intermetallic Sc2MoAl2Ga (C2/m, #12); r2SCAN meta-GGA (remark: without LO-TO splitting); maximum zone-center phonon frequency (no LO-TO splitting) 428 cm⁻¹
Hf4PbGeAs6 (I-42m, #121); PET-OMat-S (machine-learned potential) (remark: without LO-TO splitting); maximum zone-center phonon frequency (no LO-TO splitting) 242 cm⁻¹
intermetallic WAu5 (Cmmm, #65); AM05; N(E) within ~0.2 eV of EF 0.791 states/eV per atom
BaSr5SSe3Te2 (Cm, #8), -1.6% strain applied along the [100] axis; HSE06 hybrid DFT; computed lowest direct bandgap 2.730 eV; energy difference ΔE with respect to the unstrained lattice 2.128 meV/atom; axial stress under uniaxial loading (tensile positive) -1.302 GPa
lithium indium oxide LiInO2 (P3m1, #156); GGA-PBEsol; average volume per atom 11.8 Å^3/atom
ordered PbS1.5Se0.25Te0.25 (R3m, #160); PET-OMat-S (machine-learned potential); bulk modulus B 13 GPa
Li3PS4 (I-43m, #217); AM05; average volume per atom 17.5 Å^3/atom
barium cerium selenide BaCe2Se3 (P-3m1, #164); optB86b-vdW; heat of formation -1.88 eV per atom
HgSbP (R3m); GGA-PBEsol; mass density 7.878 g/cc; lattice parameter a 3.752 Å; average of the 3 shortest interatomic distances from the Sb site 2.618 Å
intermetallic Pt3Cu2Ga (P2/m, #10); HSEsol; average volume per atom 13.5 Å^3/atom
KNbO3 (P4mm); HSE06 hybrid DFT; lattice parameter a 3.954 Å; c 4.150 Å; mass density 4.607 g/cc; mean distance to the closest neighbouring atom 2.076 Å; longest O bond length in the first coordination shell 1.988 Å [measured: a = 4.002, c = 4.064 Å (tetragonal perovskite); KNbO3 (orthorhombic, Amm2): density 4.617 g/cm³]
In2BP3 (I-4m2, #119), [001] axis strained by +3%, remaining dimensions unchanged; AM05; computed lowest direct bandgap 0.364 eV
hexagonal LiZnSb (P6_3mc, #186); r2SCANh; computed band gap 1.23 eV
ordered Mo0.25W0.75O2 (Pm-3m, #221); HISS; average volume per atom 9.8 Å^3/atom
copper arsenide Cu5As (Cmmm, #65), fixed Fe5As cell; GGA-PBEsol; computed band gap 0.00 eV
RbLi2Bi (Pmmn); SevenNet-0 (machine-learned potential); GH 9.77 GPa; Hill-averaged Young's modulus 24.40 GPa; Γ-point frequency of the computational cell's topmost phonon branch 351.4 cm⁻¹; ν (Hill average) 0.249; isotropic aggregate VP 2.655 km s⁻¹; transverse elastic wave velocity in the polycrystal 1.534 km s⁻¹
ordered BaMg0.5Cd1.5Sb2 (C222, #21); GGA-PBEsol; average volume per atom 29.6 Å^3/atom
BaCu3O4 (Cmmm), +1% biaxial strain in the (010) plane; BEEF-vdW; average volume per atom 16.0 Å^3/atom [measured: unstrained BaCu3O4 (Cmmm): volume 14.97 Å³/atom (diffraction)]
Cd5SSe4 (R3m); PBEsol+D3(BJ); heat of formation -0.51 eV per atom
intermetallic ZrAg2In (F-43m, #216); r2SCAN meta-GGA; lattice parameter a 6.781 Å; mass density 8.986 g/cc; mean distance to the closest neighbouring atom 2.936 Å
ordered Ga0.8Al0.2Sb (Imm2, #44), under +6.75% shear between [001] and [010]; r2SCAN meta-GGA (remark: without LO-TO splitting); maximum zone-center phonon frequency (no LO-TO splitting) 323 cm⁻¹
ordered Cs0.5Rb0.5SrP (P4mm, #99); vdW-DF3-opt1; heat of formation -0.81 eV per atom
intermetallic Ti2RuZn (P4/mmm, #123), +2% strain applied along the [001] axis; rev-vdW-DF2; N(E) within ~0.2 eV of EF 0.474 states/eV per atom; average Fermi velocity 3.070 10⁵ m/s; energy difference ΔE with respect to the unstrained lattice 1.947 meV/atom; axial stress under uniaxial loading (tensile positive) 2.107 GPa
Ge2SiC (R3m, #160); GAM; average volume per atom 17.2 Å^3/atom